First-principles data

Calculations on In2PAs (P-4m2) with DFT (PBEsol) yield a volume of 27 Å3/atom. With DFT (PBE), we obtain for Zr3Nb2C5 (I4/mmm) (at 20 GPa) a volume of 11 Å3/atom. With PET-OMat-S (machine-learned potential), we obtain for the Cr-Mn compound CrMn2 (#69) a volume of 11 Å3/atom. Calculations on cubic BaO3Pb (#221) with DFT-LDA yield a volume of 15 Å3/atom. When BaO3Pb (C2/m) is measured, the volume is 15.47 Å³/atom (diffraction). With r2SCAN meta-GGA, we obtain for the hafnium tantalum palladium silicide HfTaPd2Si4 (#6) a volume of 16 Å3/atom. With DFT (PBE), we obtain for rhombohedral AgBiSe2 (#166) a volume of 25 Å3/atom. As measured, it has a volume of 24.77 Å³/atom (diffraction). Calculations on antifluorite Li2S (Fm-3m) (+1.2% biaxial strain in the (110) plane) with revPBE+D3(BJ) yield a volume of 14 Å3/atom. In experiments on unstrained Li2S (Fm-3m), the volume is 15.62 Å³/atom (diffraction). Calculations on MoS2Te2V (#156) with PBE+D3(BJ) yield a volume of 20 Å3/atom. Calculations on La2NiO6Si (#123) with PET-OMat-S (machine-learned potential) yield a volume of 11 Å3/atom. Calculations on h-BN (+1.5% uniaxial strain along [1-100]) with optB88-vdW yield a volume of 9 Å3/atom. As measured, unstrained BN (P63/mmc) has a volume of 9.04 Å³/atom (diffraction). Calculations on Rb2PtC2 (P-3m1) with DFT-LDA yield a volume of 24 Å3/atom. In experiments on it, the volume is 26.08 Å³/atom (diffraction). Calculations on BaSrZrSnO6 (F-43m) (+0.8% biaxial strain in the (001) plane) with rigid-ion Morse (force field) yield a volume of 14 Å3/atom. Calculations on the mercury sulfide HgS (#186) with PBEsol+D3(BJ) yield a volume of 25 Å3/atom. In experiments on HgS (F-43m), the volume is 25.05 Å³/atom (diffraction). With PET-OMat-S (machine-learned potential), we obtain for ordered RuGe0.5Si0.5 (#123) a volume of 13 Å3/atom. With DFT (PBEsol), we obtain for C2SiZr (#186) a volume of 13 Å3/atom. Calculations on CsCl-type AuCs (#221) (at 2 GPa) with PBE+D3(BJ) yield a volume of 32 Å3/atom. In the lab, AuCs (Pm-3m) at ambient pressure shows a volume of 38.60 Å³/atom (293 K, diffraction).